GaN by LAK -> compression modulus 182 GPa [experimental value: bulk modulus = 202.4 GPa (experimental value quoted from Tsuchiya et al.)]